Computed values

According to PBE, the (11-20) surface plane of rhombohedral Al2PAs [R-3m] (16.4-Å-thick slab) has a theoretical band gap Eg of 0.00 eV.
At the HSE06 level, the (11-20) surface of CdHgSTe [P3m1] (8.7 Å film) shows a theoretical band gap Eg of 1.84 eV.
According to HSE06@PBE, the (0001) surface plane of hexagonal Ga3NO3 [P6_3/m] (4.7-Å-thick slab) has a theoretical band gap Eg of 2.13 eV.
At the HSE06 level, the (11-20) surface plane of trigonal MgZn2S3 [P3m1] (5.8-Å-thick slab) shows a theoretical band gap Eg of 3.76 eV.
According to PBE, BaSrCuO2Br [R3m] has a theoretical band gap Eg of 2.31 eV.
At the HSE06@PBE level, a sheet of AlCl3 [C2/m] (2 layers) shows a theoretical band gap Eg of 6.88 eV.
According to LDA, the (010) surface plane of orthorhombic Cd2ZnSeTe2 [Imm2] (8.7-Å-thick slab) has a theoretical band gap Eg of 1.08 eV.
At the HSE06@PBE level, the (100) surface plane of orthorhombic RbO [Immm] (8.3-Å-thick slab) shows a theoretical band gap Eg of 2.40 eV.
According to HSE06, orthorhombic K2AgBi [Cmcm] has a theoretical band gap Eg of 1.16 eV.
At the PBE level, the (010) surface plane of orthorhombic InAl2Sb3 [Imm2] (6.7-Å-thick slab) (remark: doubtful: the gap is so narrow that the bands may be crossed or inverted) shows a theoretical band gap Eg of 0.03 eV.
At the LDA level, the (001) surface plane of tetragonal gamma-LiAlO2 (7.8-Å-thick slab) shows a theoretical band gap Eg of 3.75 eV.
According to HSE06@PBE, a sheet of α-GeSe [Pnma] (4 layers) has a theoretical band gap Eg of 1.31 eV. Experimentally, GeSe (Pnma) has a band gap of 1.26 eV (nanostructure, 4 layers, diffuse reflectance).